At the r2SCAN level, anatase-type stannic oxide (under biaxial strain of +2.4% in the (001) plane) shows a directional harmonic mean hole mass ⟨1/mh*⟩⁻¹ of 2.616 m_0, an E_strain of 12.29 meV/atom and a direction-averaged in-plane stress σip (positive for tension) of 5.870 GPa.
According to PBE, YCu4Al8 (I4/mmm, tetragonal) (under biaxial strain of -1% in the (100) plane) has a density of electronic states g(E) within roughly 0.4 eV on either side of the Fermi level of 0.271 states/eV per atom and an E_strain of 2.026 meV/atom.
According to PET-OMat-S (machine-learned potential), MnPtNi6 (P4/mmm, tetragonal) has a VRH shear modulus G of 82.49 GPa, a VRH Young's modulus of 215.2 GPa, an elastic tensor component C11 of 328.3 GPa, an elastic tensor component C12 of 85.83 GPa, an elastic tensor component C13 of 146.7 GPa and an elastic tensor component C33 of 238.3 GPa.
At the SevenNet-0+D3(BJ) (machine-learned potential) level, ordered HgSe0.25Te0.75 (P-43m, cubic) (-3.6% [111] uniaxial strain) shows a V/N of 33.1 Å³ per atom.
At the TPSS level, ScV2N2Cl (P-6m2, hexagonal) shows a density of electronic states g(E) within roughly 0.2 eV on either side of the Fermi level of 0.744 states/eV per atom.
At the r2SCAN level, a nanosheet of HfSn2S5Se (remark: doubtful) shows an ionisation energy of 6.67 eV.
According to PET-OMat-S (machine-learned potential), MgF2 (magnesium fluoride) (P3121, trigonal) has a V/N of 22.4 Å³ per atom. In the lab, MgF2 (P42/mnm) shows a volume of 10.73 Å³/atom (diffraction).
According to PBEsol, HgGa2S4 (mercury thiogallate) (P1, triclinic) has a ΔHf of -0.54 eV/atom.
At the MACE-MPA-0+D3(BJ) (machine-learned potential) level, Hg3Zn3S5Se (P3m1) (+1% biaxial strain in the (0001) plane) shows a V/N of 23.4 Å³ per atom.
At the LAK level, ScLuTa2O8 (Imm2) shows a conduction-band effective mass of 1.07 m_0.
According to PET-MAD-S 1.6 (machine-learned potential), Al2NAs (Cm) has a V/N of 15.8 Å³ per atom.
According to PBE, Tl2SnPbI6 (P4/m, tetragonal) has a V/N of 46.6 Å³ per atom.
According to PET-OMAD-S (machine-learned potential), PbSnSTe (R3m, rhombohedral) (pressure: 1 GPa) (remark: without LO-TO splitting) has a highest phonon wavenumber at q = 0 (without LO–TO splitting) of 168 cm-1.
According to Vashishta (force field), SiO2 (P6222) has a V/N of 13.3 Å³ per atom. As measured, it has a volume of 13.23 Å³/atom (diffraction).
According to r2SCAN, Mg2Cd (Fm-3m, cubic) has a density of electronic states g(E) within roughly 0.2 eV on either side of the Fermi level of 0.471 states/eV per atom and a ⟨vF⟩ of 9.798 10⁵ m/s.
At the MACE-MPA-0 (machine-learned potential) level, cubic perovskite BTO shows an energy relative to the Amm2 phase of 12.05 meV/atom.
At the LDA level, MgCoNi2C (P4/mmm) shows an electronic density of states at the Fermi level N(EF) of 0.673 states/eV per atom.
According to LDA, SnZnO2 (Cm) has a calculated smallest direct gap of 2.012 eV.
According to PBE+D3(BJ), NbWS2Te2 (P3m1) (+1.6% uniaxial strain along [1-100]) has an avg. transverse strain εT of -0.302 %.
According to LDA, ordered MoS0.5Se1.5 (Imm2, orthorhombic) (under biaxial strain of +1% in the (010) plane) has a directional harmonic mean hole mass ⟨1/mh*⟩⁻¹ of 0.766 m_0, an E_strain of 2.977 meV/atom and a direction-averaged in-plane stress σip (positive for tension) of 2.429 GPa.
At the PBE+U level, Mg3FeCoO6 (R-3c, rhombohedral) shows a ΔHf of -2.15 eV/atom.
According to SevenNet-l3i5 (machine-learned potential), SrCd2Sb2 (P-3m1) (remark: without LO-TO splitting) has a highest phonon wavenumber at q = 0 (without LO–TO splitting) of 114 cm-1.
According to PBE, RbLaIrO4 (I4mm, tetragonal) (under biaxial strain of +2% in the (100) plane) has a c-axis length of 13.08 Å, a calculated density of 7.723 g/cm^3, a mean nearest-neighbour distance of 2.166 Å, a shortest Rb–X distance (X in the first shell) of 2.642 Å, a longest Rb–neighbour distance in the first coordination sphere of 2.955 Å and a perpendicular strain ε⊥ along the (100) normal of -2.339 %.
According to PBEsol, GaAl2N3 (P3m1, trigonal) has a lattice parameter a of 3.136 Å, a c-axis length of 15.17 Å, a calculated density of 4.261 g/cm^3, a mean nearest-neighbour distance of 1.906 Å, a shortest Al–X distance (X in the first shell) of 1.899 Å and a longest Al–neighbour distance in the first coordination sphere of 1.903 Å.